First-principles data

When Cd2Zn6S5Se3 [P3m1, no. 156] is calculated with Stillinger-Weber (force field), the atomic volume is 22.0 Å^3/atom.
We ran LDA on AlCNi3 [Pm-3m, no. 221] and found that its atomic volume is 10.1 Å^3/atom.
When Li2CuClBr2 [P3m1] is calculated with PBE, the atomic volume is 20.0 Å^3/atom.
When Sn2Pb5Si [R3m, no. 160] is calculated with PBE, the atomic volume is 38.9 Å^3/atom.
When Sc2YAl3O9 [Cmmm, no. 65] is calculated with SevenNet-l3i5 (machine-learned potential), the atomic volume is 10.0 Å^3/atom.
We ran PBE on SiGe3S8 [C2] and found that its atomic volume is 24.7 Å^3/atom.
We ran MACE-MPA-0 (machine-learned potential) on Ag6Cu6Sn3Sb [Pmm2, no. 25] (under biaxial strain of -4.5% in the (001) plane) and found that its atomic volume is 17.0 Å^3/atom.
When ScHf2Nb [Pmm2, no. 25] (under biaxial strain of -3% in the (001) plane) is calculated with PBEsol, the atomic volume is 20.1 Å^3/atom.
When YTaO4 [Pmn21, no. 31] is calculated with SevenNet-0 (machine-learned potential), the atomic volume is 22.6 Å^3/atom. In the lab, YTaO4 (P2/c) shows a volume of 12.21 Å³/atom (diffraction).
We ran PBE on AgAlMo2O8 [P2] (-1.5% biaxial strain in the (001) plane) and found that its atomic volume is 11.3 Å^3/atom.
When PbGePBr [Pmn21, no. 31] is calculated with LDA, the atomic volume is 23.9 Å^3/atom.
We ran PBEsol on Ag3Cu2NiSn2 [Amm2] (-0.75% biaxial strain in the (010) plane) and found that its atomic volume is 15.8 Å^3/atom.
When 2H-WSe2 (uniaxial [11-20] strain of +2%) is calculated with CHGNet 0.3.0+D3(BJ) (machine-learned potential), the atomic volume is 20.2 Å^3/atom. Measurements on unstrained WSe2 (P63/mmc) find a volume of 20.26 Å³/atom (diffraction).
When GaAlAs2 [P3m1, no. 156] (at 2 gigapascals) is calculated with PBE+D3(BJ), the atomic volume is 22.4 Å^3/atom.
When SnCSi2O8 [C2] (-2.25% biaxial strain in the (001) plane) is calculated with PBE, the atomic volume is 12.3 Å^3/atom.
When TiPBr [P-6m2, no. 187] (under biaxial strain of -0.75% in the (0001) plane) is calculated with rVV10, the atomic volume is 23.2 Å^3/atom.